Task: estimate the optB88-vdW result for the point defect As_Te (site 2 of 6) in ordered Hf0.5Zr0.5Se0.5Te1.5 (P3m1) (1/18 substitution) (remark: doubtful: it includes the strain energy of another functional's geometry).
Answer: substitutional energy 0.73 eV

Q: What does PBE give for the point defect V_Sb^{0} in CdSbS2Br (C2/m) (30-atom supercell, elemental reference states) (remark: doubtful: it includes the strain energy of another functional's geometry)?
A: The E_form is 3.09 eV.

Task: estimate the optB86b-vdW result for Co4CuAg3 (P-6m2) (remark: doubtful: it includes the strain energy of another functional's geometry).
Answer: formation energy 0.43 eV/atom

Q: What does HSEsol give for NiPdCs4Sb4(010) surface (C2/m) (thickness t = 15.1 Å) (remark: doubtful: the cells may differ in a second way, such as a distortion that only some of them made, so their differences needn't come from the stated change)?
A: The VBM depth below vacuum is 3.20 eV.

Task: estimate the r²SCAN+D3(BJ) result for a vanadium dopant on a W site in WNbSe4 (P-6m2) (1/4 substitution).
Answer: unit cell dimension a 3.383 Å, unit cell dimension c 12.85 Å, mean dopant-site bond length (CN = 6) 2.502 Å and relative change in mean atomic volume -0.150 %

Task: estimate the PBEsol result for SnCdNa2Se4(010) surface (C2/m) (thickness t = 4.0 Å).
Answer: surface energy per unit area 0.20 J m⁻²

Q: What does GLLB-SC give for SnSiO4 (I-4)?
A: The computed minimum vertical band gap is 6.650 eV.

Q: What does PBEsol give for trigonal Te (P3121)?
A: The volume is 31.8 Å^3/atom.
Measurements on Te (P3121) find a volume of 33.99 Å³/atom (diffraction).